Computed values

When Ca2 Cu1 N1 Rh1 (space group No. 123) is calculated with r2SCAN+D3(BJ)-ATM, the volume per atom is 18.3 Å^3/atom. We ran r2SCAN-L on Ga2 Se2 Te1 (space group No. 109) (-0.5% uniaxial deformation along [001]) and found that its volume per atom is 28.9 Å^3/atom. Measurements on unstrained Ga2 Se2 Te1 (I41md) find a volume of 28.26 Å³/atom (diffraction). We ran LDA on N2 O3 Sc4 (space group No. 12) and found that its calculated bandgap energy is 1.83 eV. We ran AM05 on Mn2 Ni9 Pt1 (space group No. 164) and found that its net magnetization is 1.03 μB/atom. When Al3 Li2 Sr1 (space group No. 191) is calculated with PET-MAD-S 1.6 (machine-learned potential), the frequency of the lowest Γ-point optical mode (negative values denote imaginary frequencies) is 105.5 cm^-1. When Pd1 Sc1 Si1 (space group No. 187) is calculated with PBEsol, the elastic constant C33 is 148.6 GPa, the elastic constant C44 is 59.64 GPa, the direction-averaged Drude plasma frequency is 3.734 eV, the bare in-plane plasma frequency ωp,ab is 3.119 eV, the c-axis unscreened plasma energy is 4.729 eV and the direction-averaged resistivity scaling figure of merit (ρ0λ) is 17.86 10⁻¹⁶ Ω m². We ran r²SCAN on Ba3 O8 Sb2 (space group No. 166) ((0001) biaxial strain, ε = -2.4%) (remark: without LO-TO splitting) and found that its highest optical phonon frequency at Γ is 774 cm^-1. We ran HSE06 on Al1 O3 Y1 (space group No. 74) (-3% uniaxial deformation along [100]) and found that its calculated min. direct gap is 6.010 eV. When Ba1 F1 La1 S2 (space group No. 129) is calculated with PBEsol+D3(BJ), the calculated bandgap energy is 0.19 eV. When Ag1 Au1 Sn1 (space group No. 216) is calculated with AM05, the volume per atom is 21.9 Å^3/atom. We ran AM05 on N1 Ni1 Zr3 (space group No. 63) and found that its DOS within ~0.4 eV of EF is 0.624 states/eV per atom. When Al1 Ga2 P3 (space group No. 156) is calculated with HSE06, the ρ is 3.509 g/cc, the nearest-neighbor distance averaged over all atoms is 2.366 angstrom, the unit cell dimension a is 3.858 angstrom, the unit-cell parameter c is 19.05 angstrom and the P-site bond length averaged over the 4 nearest neighbours is 2.369 angstrom. We ran PBEsol on Co1 Ir1 Nb1 Ru1 (space group No. 47) ((001) biaxial strain, ε = -1.6%) and found that its DOS within ~0.2 eV of EF is 0.842 states/eV per atom, its average band velocity magnitude at EF is 4.101 10⁵ m/s, its strain energy is 10.32 meV per atom and its half-trace of the in-plane stress tensor (compression negative) is -7.675 GPa. We ran HSE06 on As2 Li3 Sc1 (space group No. 164) (remark: without LO-TO splitting) and found that its highest optical phonon frequency at Γ is 476 cm^-1. We ran PET-MAD-S 1.6 (machine-learned potential) on Bi1 O8 Sb1 V2 (space group No. 3) and found that its volume per atom is 15.8 Å^3/atom. We ran r2SCAN+SOC on ordered TiGa0.5Al1.5 (space group No. 166) and found that its volume per atom is 15.6 Å^3/atom.